{"formula": "AgAl₂CuS₄", "sg": "I-42m, tetragonal", "xc": "hybrid DFT (HSE06)", "lattice constant a [Å]": 5.294, "lattice constant c [Å]": 11.35, "density [g/cm³]": 3.693, "mean distance to the nearest neighbour [Å]": 2.314, "shortest distance from Al to its first shell of neighbours [Å]": 2.275, "longest distance from Al to its first shell of neighbours [Å]": 2.275}
{"formula": "h-BN", "sg": "P63/mmc", "case": "-2.4% uniaxial strain along [1-100]", "xc": "r²SCAN+rVV10", "lattice constant a [Å]": 2.460, "lattice constant c [Å]": 6.515, "density [g/cm³]": 2.378, "mean distance to the nearest neighbour [Å]": 1.419, "shortest distance from N to its first shell of neighbours [Å]": 1.419, "longest distance from N to its first shell of neighbours [Å]": 1.437, "measured": "unstrained BN (hexagonal layered, AA' stacking, P63/mmc): a = 2.507, c = 6.671 Å (300 K, synchrotron powder XRD); unstrained BN (hexagonal, P63/mmc): density 2.255 g/cm³ (293 K)"}
{"formula": "Al₄CoGd₂Ge₂", "sg": "I4/mmm, tetragonal", "xc": "DFT-PBEsol", "lattice constant a [Å]": 4.103, "lattice constant c [Å]": 19.44, "density [g/cm³]": 6.357, "mean distance to the nearest neighbour [Å]": 2.613, "measured": "a = 4.139, c = 19.543 Å (295 K, powder X-ray diffraction)"}
{"formula": "Pt3Cu4", "sg": "R3m", "case": "at 3 GPa", "xc": "DFT (r2SCAN)", "lattice constant a [Å]": 2.686, "lattice constant c [Å]": 44.46, "density [g/cm³]": 15.05, "mean distance to the nearest neighbour [Å]": 2.566, "shortest distance from Cu to its first shell of neighbours [Å]": 2.486, "longest distance from Cu to its first shell of neighbours [Å]": 2.686}
{"formula": "Ag₂Cl₆Sn", "sg": "R-3, rhombohedral", "case": "biaxial ε∥ = -2%, (0001) plane", "xc": "r²SCAN+D3(BJ)", "lattice constant a [Å]": 6.511, "lattice constant c [Å]": 17.16, "density [g/cm³]": 4.326, "mean distance to the nearest neighbour [Å]": 2.482, "shortest distance from Cl to its first shell of neighbours [Å]": 2.449, "strain normal to the (0001) plane [%]": 1.264}
{"formula": "CrFe₃Ta₄", "sg": "P4/mmm, tetragonal", "xc": "DFT-PBEsol", "lattice constant a [Å]": 3.038, "lattice constant c [Å]": 12.09, "density [g/cm³]": 14.04, "mean distance to the nearest neighbour [Å]": 2.617}
{"formula": "NaLiRaSnSe4", "sg": "I-4", "xc": "hybrid DFT (HSE06)", "lattice constant a [Å]": 7.373, "lattice constant c [Å]": 8.651, "density [g/cm³]": 4.877, "mean distance to the nearest neighbour [Å]": 2.703}
{"formula": "Co₂HfSi₂", "sg": "I4/mmm, tetragonal", "case": "under uniaxial strain of +1% in the [110] direction", "xc": "DFT (r2SCAN)", "lattice constant a [Å]": 3.714, "lattice constant c [Å]": 9.524, "density [g/cm³]": 8.911, "mean distance to the nearest neighbour [Å]": 2.349, "shortest distance from Co to its first shell of neighbours [Å]": 2.222, "longest distance from Co to its first shell of neighbours [Å]": 2.222}
{"formula": "CaFeN₃", "sg": "Cmcm, orthorhombic", "xc": "DFT (r2SCAN)", "lattice constant a [Å]": 3.906, "lattice constant b [Å]": 11.43, "lattice constant c [Å]": 5.506, "density [g/cm³]": 3.727, "mean distance to the nearest neighbour [Å]": 1.677}
{"formula": "AlCuZr", "sg": "Imma, orthorhombic", "xc": "DFT (r2SCAN)", "lattice constant a [Å]": 5.114, "lattice constant b [Å]": 5.244, "lattice constant c [Å]": 7.238, "density [g/cm³]": 6.220, "mean distance to the nearest neighbour [Å]": 2.711, "shortest distance from Cu to its first shell of neighbours [Å]": 2.557}
{"formula": "O₇Pr₂Sc₂Sr", "sg": "I4/mmm, tetragonal", "xc": "DFT-PBEsol", "lattice constant a [Å]": 4.017, "lattice constant c [Å]": 20.38, "density [g/cm³]": 5.770, "mean distance to the nearest neighbour [Å]": 2.139}
{"formula": "CsF₆KSe", "sg": "P312, trigonal", "xc": "hybrid DFT (HSE06)", "lattice constant a [Å]": 6.355, "density [g/cm³]": 2.941, "mean distance to the nearest neighbour [Å]": 2.142}
{"formula": "CdLa₂NiO₆", "sg": "R-3, rhombohedral", "case": "ordered R-3 structure with 57% unlike-atom pairs", "xc": "DFT (r2SCAN)", "lattice constant a [Å]": 5.757, "lattice constant c [Å]": 13.25, "density [g/cm³]": 7.140, "mean distance to the nearest neighbour [Å]": 2.022}
{"formula": "AuCuPd₄Sn₂", "sg": "Pmmm, orthorhombic", "case": "biaxial ε∥ = -3%, (001) plane", "xc": "DFT (r2SCAN)", "lattice constant a [Å]": 3.828, "lattice constant b [Å]": 3.882, "lattice constant c [Å]": 8.535, "density [g/cm³]": 12.09, "mean distance to the nearest neighbour [Å]": 2.731, "shortest distance from Sn to its first shell of neighbours [Å]": 2.736}
{"formula": "Pb3WO6", "sg": "Fm-3m", "case": "at 6 GPa", "xc": "DFT (r2SCAN)", "lattice constant a [Å]": 8.479, "density [g/cm³]": 9.822, "mean distance to the nearest neighbour [Å]": 2.167, "shortest distance from Pb to its first shell of neighbours [Å]": 2.336, "longest distance from Pb to its first shell of neighbours [Å]": 3.006, "change in volume [%]": -4.398}
{"formula": "BeSe", "sg": "P-3m1", "xc": "rev-vdW-DF2", "lattice constant a [Å]": 3.649, "lattice constant c [Å]": 6.378, "density [g/cm³]": 3.973, "mean distance to the nearest neighbour [Å]": 2.235, "measured": "BeSe (zincblende, F-43m): density 4.32 g/cm³ (calculated density)"}
{"formula": "Al₄Cr₃Mn₄Mo₄W", "sg": "P-43m, cubic", "xc": "DFT-PBEsol", "lattice constant a [Å]": 5.944, "density [g/cm³]": 8.313, "mean distance to the nearest neighbour [Å]": 2.553}
{"formula": "C₆H₁₁NSe₅", "sg": "P1, triclinic", "case": "pressurized to 4 GPa", "xc": "HSE06+D3", "lattice constant a [Å]": 6.079, "lattice constant b [Å]": 6.518, "lattice constant c [Å]": 6.910, "density [g/cm³]": 3.289, "mean distance to the nearest neighbour [Å]": 1.266, "shortest distance from H to its first shell of neighbours [Å]": 1.040}
{"formula": "GeO2", "sg": "C2/m", "case": "-0.5% uniaxial strain along [001]", "xc": "hybrid DFT (HSE06)", "lattice constant a [Å]": 11.14, "lattice constant b [Å]": 15.65, "lattice constant c [Å]": 9.339, "density [g/cm³]": 2.653, "mean distance to the nearest neighbour [Å]": 1.728, "shortest distance from O to its first shell of neighbours [Å]": 1.717, "measured": "unstrained GeO2 (tetragonal, P42/mnm): density 6.239 g/cm³ (298 K)"}
{"formula": "ε-bismuth oxide", "xc": "DFT (r2SCAN)", "remark": "doubtful: two programs disagree under PBEsol", "lattice constant a [Å]": 5.087, "measured": "a = 4.955, b = 12.73, c = 5.585 Å (293 K, diffraction, on the paper's own axes)"}
{"formula": "yttrium disilicate", "sg": "Fd-3m, cubic", "xc": "DFT (r2SCAN)", "lattice constant a [Å]": 9.618, "density [g/cm³]": 5.166, "mean distance to the nearest neighbour [Å]": 1.896, "shortest distance from Y to its first shell of neighbours [Å]": 2.082, "longest distance from Y to its first shell of neighbours [Å]": 2.082, "measured": "Y2Si2O7 (phase not stated): density 4.06 g/cm³"}
{"formula": "CoLa₅Sn", "sg": "P4/mmm, tetragonal", "case": "biaxial ε∥ = -2.4%, (001) plane", "xc": "DFT (r2SCAN)", "lattice constant a [Å]": 4.882, "lattice constant c [Å]": 8.505, "density [g/cm³]": 7.144, "mean distance to the nearest neighbour [Å]": 3.084, "shortest distance from Co to its first shell of neighbours [Å]": 2.936, "longest distance from Co to its first shell of neighbours [Å]": 2.936}
{"formula": "Nb4Al3", "sg": "I4/mmm", "xc": "DFT (r2SCAN)", "lattice constant a [Å]": 3.431, "lattice constant c [Å]": 20.66, "density [g/cm³]": 6.183, "mean distance to the nearest neighbour [Å]": 2.802, "shortest distance from Nb to its first shell of neighbours [Å]": 2.769, "longest distance from Nb to its first shell of neighbours [Å]": 3.431}
{"formula": "Ba₆In₃MgZn₂", "sg": "Immm, orthorhombic", "xc": "DFT (r2SCAN)", "remark": "doubtful: the k-mesh, or the interpolation on it, may be too coarse", "lattice constant a [Å]": 5.940, "lattice constant b [Å]": 8.503, "lattice constant c [Å]": 17.84}